Computed values

TiTaRe2 intermetallic [Pmmm] / MS-PBEl / volume 15.4 Å³/atom
Al3P2As [Imm2] / LDA / volume 20.8 Å³/atom
Li5PS [P4/mmm], +1.6% uniaxial strain along [001] / r²SCAN+D3(BJ)-ATM / volume 13.9 Å³/atom
2H-GaP, -0.75% biaxial strain in the (10-10) plane / PBEsol / volume 19.9 Å³/atom; vs lab value: unstrained GaP (F-43m): volume = 20.24 Å³/atom (diffraction)